Crystal; Symmetry; System; Functional; Remark; Volume [A^3/atom]; experiment
Zr2SnS6; C2/m; -; HSE06+D3(BJ); -; 21.7; -
hexagonal lutetium copper germanide (LuCuGe); P6_3mc, no. 186; -; BEEF-vdW; -; 18.3; -
tetragonal SrMgTiPt2 intermetallic; I-4m2, no. 119; -; PET-OMat-S (machine-learned potential); -; 21.5; -
monoclinic calcium tin lead telluride (Ca3Sn2PbTe6); C2/m, no. 12; +1% biaxial strain in the (001) plane; PET-OMAD-S (machine-learned potential); -; 32.1; -
tetragonal MgSc2Ru intermetallic; P4/mmm, no. 123; -; HSE06; -; 20.3; -
orthorhombic RbIO3; Pmn2_1, no. 31; -; PBEsol; -; 17.8; RbIO3 (Pm-3m): volume = 18.47 Å³/atom (diffraction)
cubic CdLaYAl intermetallic; F-43m, no. 216; -; AM05; -; 26.1; -
cubic rubidium sodium arsenide (RbNa2As); Fm-3m, no. 225; -; HSE06; -; 26.6; -
BaLaS2; C2/m; -; PET-OMAD-S (machine-learned potential); -; 27.4; -
tetragonal SrRuO3; I4/mcm, no. 140; -1% uniaxial strain along [001]; PBEsol; -; 11.8; unstrained SrRuO3 (Pnma): volume = 12.08 Å³/atom (diffraction)
tetragonal Pb3Sn2SeTe4; I4mm, no. 107; +1.2% uniaxial strain along [100]; PBEsol; -; 31.6; -
rhombohedral CrRu2In intermetallic; R-3m, no. 166; -; MACE-MPA-0 (machine-learned potential); not the ground state; 15.3; -